BeBrCl in Ima2
functional: TPSS
theoretical band gap: 6.16 eV

beta-tridymite SiO2 in #194, under +1.5% shear between [1-100] and [11-20]
functional: HSE06@PBE
theoretical band gap: 7.16 eV
measured: unstrained SiO2 (phase not stated): band gap 9.0 eV (300 K)

TiGe2 in I4/mmm
functional: r²SCAN
theoretical band gap: 0.00 eV
measured: TiGe2 (Fddd): band gap 0 eV (metallic, no gap)

tetragonal K2TaNbO6 in #123, 15 GPa
functional: GGA-PBEsol
theoretical band gap: 1.64 eV
measured: KTa0.5Nb0.5O3 (alloy) at ambient pressure: band gap 3.6 eV

orthorhombic MgGa2GeN4 in #25, -2% isotropic strain within the (001) plane
functional: HSE06@PBE
theoretical band gap: 2.36 eV

Si
functional: HSEsol
theoretical band gap: 1.13 eV
measured: band gap 1.11 eV (cubic)

hexagonal Ge3Si3N8 in #174, +1.6% isotropic strain within the (0001) plane
functional: HSE06@PBE
theoretical band gap: 4.37 eV

trigonal Mg2Zn2S3Se in #156
functional: DFT-LDA
theoretical band gap: 1.65 eV

rhombohedral CdTiO3 in #161, lattice parameters set to MnTiO3 values
functional: SCAN
theoretical band gap: 2.92 eV
measured: unstrained CdTiO3 (phase not stated): band gap 2.8 eV

tetragonal Zn3Ge2 in #127
functional: GGA-PBEsol
theoretical band gap: 0.00 eV

rhombohedral LaScO3 in #167
functional: GGA-PBE
theoretical band gap: 4.07 eV
measured: LaScO3 (Pnma): band gap 6.0 eV (onset of optical conductivity)

WC in P63mc, +2% biaxial strain in the (0001) plane
functional: TPSS
theoretical band gap: 0.00 eV
measured: unstrained WC (P-6m2): band gap 0 eV (a metal, no gap)

Ga5InSb6 in P3m1
functional: GGA-PBEsol
theoretical band gap: 0.00 eV

WMoTe4, sheet
functional: GGA-PBE
theoretical band gap: 1.07 eV

orthorhombic MnNiGe, +2.4% strain applied along the [010] axis
functional: GGA-PBE
theoretical band gap: 0.00 eV

tetragonal Ti3NbCo8 in #115, -1% strain applied along the [110] axis
functional: GGA-PBE
theoretical band gap: 0.00 eV

LiCl in P63/mmc
functional: GGA-PBE
theoretical band gap: 6.23 eV
measured: LiCl (rock salt, Fm-3m): band gap 9.4 eV (mostly low-temperature values)

ilmenite-type NaNbO3 in R-3
functional: vdW-DF-C09
theoretical band gap: 3.99 eV
measured: NaNbO3 (Pbcm): optical gap 3.5 eV (at an unstated temperature, by electron energy-loss spectroscopy, on a polycrystal)

KLiTa2O6 in R3, +3% uniaxial strain along [0001]
functional: HSE06@PBE
theoretical band gap: 4.65 eV

tetragonal ScInAl2N4 in #123
functional: HSEsol
theoretical band gap: 1.49 eV

trigonal Cu2ScGaO4 in #164
functional: GW (G0W0 from PBE)
theoretical band gap: 1.96 eV

trigonal Te in P3121, +1.5% biaxial strain in the (11-20) plane, other dimensions held
functional: DFT-LDA
theoretical band gap: 0.00 eV
measured: unstrained Te (hexagonal, P3121): band gap 0.33 eV

zinc blende GaN in #216, +2.4% isotropic strain within the (001) plane
functional: GW (G0W0 from PBE)
theoretical band gap: 2.60 eV
measured: unstrained GaN (zincblende, F-43m): band gap 3.23 eV (direct, modulated photoreflectance)

ScCu2InO4 in P-3m1, -1% biaxial strain in the (0001) plane
functional: GW (G0W0 from PBE)
theoretical band gap: 1.81 eV

HfS2, sheet
functional: GGA-PBE
theoretical band gap: 1.31 eV

rhombohedral GeSi3 in #160, under biaxial strain of +2% in the (0001) plane, other dimensions fixed
functional: DFT-LDA
theoretical band gap: 0.45 eV

Cu, +2% isotropic strain within the (001) plane
functional: revPBE
theoretical band gap: 0.00 eV
measured: unstrained Cu (Fm-3m): band gap 0 eV (a metal, no gap)

trigonal MgZnO2 in #156, -2.4% uniaxial deformation along [11-20], cell otherwise fixed
functional: GGA-PBE
theoretical band gap: 1.73 eV
measured: MgZnO2 (alloy, P63mc): band gap 4.5 eV (film)

trigonal Cd5ZnS3Se3 in #156
functional: revPBE
theoretical band gap: 0.74 eV

trigonal YAlN2 in #156
functional: DFT-LDA
theoretical band gap: 1.80 eV

Pd3Ag3Sn2 in Pmm2, on the lattice of Ni3Ag3Sn2
functional: GGA-PBE
theoretical band gap: 0.00 eV

rhombohedral InGaO3 in #161, +1.6% strain applied along the [11-20] axis
functional: GGA-PBE
theoretical band gap: 1.71 eV
measured: unstrained InGaO3 (β-Ga2O3 type, C2/m): band gap 3.3 eV (approximate)